First-principles data

crystal & symmetry & case & method & remark & result & experiment \\
\hline
tetragonal lithium indium oxide & - & +1.2% equibiaxial strain in (001) & DFT-PBE & - & calculated band gap E$_g$ 1.84 eV & LiInO2 (I41/amd): optical gap = 4.0 eV (from a Tauc plot, at an unstated temperature, by diffuse reflectance, on a powder) \\
AlB2-type CrB2 & P6/mmm & at 4 GPa & DFT (r2SCAN) & - & calculated band gap E$_g$ 0.00 eV & CrB2 (P6/mmm) at ambient pressure: band gap = 0 eV (a metal, no gap) \\
SiZrCN & P4/mmm & - & DFT-PBE & - & wavenumber of the lowest-lying optical phonon at the Brillouin zone centre (negative if imaginary) -272.4 cm-1 & - \\
Mn$_6$GaSn & P$\bar{6}$m2 & - & SCAN & not the ground state & magnetic moment 2.15 Bohr magnetons per atom & - \\
ordered Si$_{0.5}$Ge$_{0.25}$Sn$_{0.25}$ & P$\bar{4}$m2 & ε_[001] = -2%, uniaxial & HSE06@PBE & - & calculated minimum direct band gap 0.670 eV & - \\
ordered SnS$_{0.125}$Se$_{0.5}$Te$_{0.375}$ & Pm & - & r2SCAN+rVV10 & - & calculated band gap E$_g$ 0.78 eV & - \\
ordered In$_{0.25}$Ga$_{0.25}$Al$_{0.5}$N & P$\bar{4}$m2 & - & DFT (r2SCAN) & - & heat of formation -0.95 eV per atom & - \\
Ta2TiCo9 & P-3m1 & - & SevenNet-l3i5 (machine-learned potential) & - & incompressibility 210 GPa & - \\
GaIn$_2$Sb$_3$ & Cmcm & - & PET-MAD-S 1.6 (machine-learned potential) & doubtful: it relaxed to a cell whose proportions differ from the given one's by over 8% & heat of formation 0.03 eV per atom & - \\
Ru$_9$Pt & P$\bar{6}$m2 & -0.5% equibiaxial strain in (10$\bar{1}$0) & DFT (r2SCAN) & - & calculated band gap E$_g$ 0.00 eV & - \\
ordered Cd$_{0.5}$Hg$_{0.5}$Se & P3m1 & -0.5% equibiaxial strain in (0001) & hybrid DFT (HSE06) & - & calculated band gap E$_g$ 0.59 eV & - \\
L12 Fe$_3$Pd & Pm$\bar{3}$m & without spin polarization & SCAN & - & cell volume per atom 11.1 A^3/atom & Fe3Pd (Pm-3m): volume = 13.91 Å³/atom (diffraction) \\